HfTi5N6 in C2/m, #12, uniaxial strain ε = -0.8% along [100] by MACE-MPA-0 (machine-learned potential) => volume 9.9 Å³ per atom
SrMgF4 in Cmc21, #36, (001) biaxial strain, ε = +2% by PBE0@PBE => calculated band gap 9.51 eV
Hf4N3 in I4/mmm, #139, (001) biaxial strain, ε = +1% by DFT-r2SCAN => volume 13.4 Å³ per atom
LaYO3 in P-3m1 by DFT-HSE06 => calculated smallest direct gap 5.503 eV
Hf2ZrSiO8 in I-4m2, #119 by DFT-PBE (remark: doubtful: it includes the strain energy of another functional's geometry) => formation energy -3.17 eV per atom
K2SeO in P63mc, -1.6% uniaxial strain along [0001] by DFT-PBEsol => calculated band gap 0.93 eV
VAlO3 in R3c, #161, ferromagnetically ordered by DFT-PBE => formation energy -2.56 eV per atom
Pb2CuWO6 in I4/m, #87 by PET-OMat-S (machine-learned potential) => volume 13.3 Å³ per atom
VTaO4 in Cmmm, #65 by HSE03 => largest spin moment on one atom 1.514 μB
ordered Sn0.5Ge0.5C7 in P-4m2, #115, at a pressure of 8 GPa by PBE0@PBE => calculated band gap 3.40 eV
wurtzite SiGe in P63mc by PW91 => volume 21.9 Å³ per atom
NaCl-type CuO, at a pressure of 8 GPa by DFT-PBE (remark: without LO-TO splitting) => highest zone-center phonon 384 cm⁻¹; vs observed: CuO (monoclinic (tenorite), C2/c) at ambient pressure: highest zone-centre phonon = 625 cm⁻¹ (powder, 300 K, Raman spectroscopy)
Hf2ZrTi3N6 in Cm, -2% biaxial strain in the (001) plane by DFT-PBEsol => longest distance from Ti to its first shell of neighbours 2.230 Å, strain normal to the (001) plane 1.447 %
Cd2WMoO8 in P2, +2.4% uniaxial strain along [001] by MACE-MPA-0 (machine-learned potential) => energy relative to the unstrained cell 3.004 meV/atom, uniaxial stress, positive in tension 3.096 GPa
HfZrSeS3O2, sheet by DFT (LDA) => electron effective mass 0.79 electron masses
ordered Ge1.5Si1.5N4 in C2, #5, (010) biaxial strain, ε = -1% by SevenNet-l3i5 (machine-learned potential) => energy relative to the unstrained cell 1.951 meV/atom, mean in-plane stress, positive in tension -2.939 GPa
WMoS3Se in P3m1, +4.5% shear strain between [1-100] and [11-20] by PBE+D3(BJ) => mean distance to the nearest neighbour 2.409 Å, shortest distance from Se to its first shell of neighbours 2.503 Å, longest distance from Se to its first shell of neighbours 2.535 Å
RuCuGa2 in P4/mmm, #123, at a pressure of 6 GPa by DFT-PBE => density of states within about 0.2 eV of the Fermi level 0.315 states/eV per atom, mean Fermi velocity 6.296 10⁵ m/s
Bi2Te3, atomically thin sheet by r²SCAN+D3(BJ) => ionization energy 5.58 eV
In4Ga3P5As2 in R3m, #160 by PW91 (remark: doubtful: the gap is so narrow that the bands may be inverted) => electron effective mass 0.02 electron masses
ordered In0.75Ga0.25Se in I422, #97, at a pressure of 0.5 GPa by PET-OMat-S (machine-learned potential) => volume 27.2 Å³ per atom
Co2TiAl4 in Cm, #8, uniaxial strain ε = -0.75% along [001] by DFT-PBEsol => volume 13.2 Å³ per atom
SmZnSi in P4/nmm, #129 by DFT-PBE => volume 21.0 Å³ per atom
cubic LaAlO3 in Pm-3m, #221 by DFT-r2SCAN (remark: without LO-TO splitting) => highest zone-center phonon 665 cm⁻¹
ScCu3Se3 in R-3, #148, (0001) biaxial strain, ε∥ = +3%, ε⊥ = 0 by PBE0 => calculated smallest direct gap 2.671 eV
ordered TaAs0.5P0.5 in Imm2, #44, uniaxial strain ε = -0.5% along [010] by MACE-MPA-0 (machine-learned potential) => energy relative to the unstrained cell 0.353 meV/atom, uniaxial stress, positive in tension -1.371 GPa
TiBiAl2O6 in R3, +1.5% shear strain between [11-20] and [1-100] by DFT-PBEsol => mean distance to the nearest neighbour 1.936 Å, shortest distance from Bi to its first shell of neighbours 2.275 Å, longest distance from Bi to its first shell of neighbours 2.534 Å
MgCd3Zn2O6 in Cm, -0.8% biaxial strain in the (001) plane by SevenNet-l3i5 (machine-learned potential) => volume 14.4 Å³ per atom
SnPbGe2 in P-4m2, -2% uniaxial strain along [001] by PET-OMAD-S (machine-learned potential) => volume 30.0 Å³ per atom
MnCoNi6 in Pmm2, #25, uniaxial strain ε = +2% along [010] by MACE-MPA-0 (machine-learned potential) => energy relative to the unstrained cell 3.058 meV/atom, uniaxial stress, positive in tension 4.213 GPa
In2AlGaO6 in Cm, #8, (100) biaxial strain, ε = -3% by SevenNet-0 (machine-learned potential) => energy relative to the unstrained cell 16.71 meV/atom, mean in-plane stress, positive in tension -7.273 GPa
cubic Cs3AlF6, uniaxial strain ε = -1% along [110] by DFT-PBEsol (remark: without LO-TO splitting) => highest zone-center phonon 549 cm⁻¹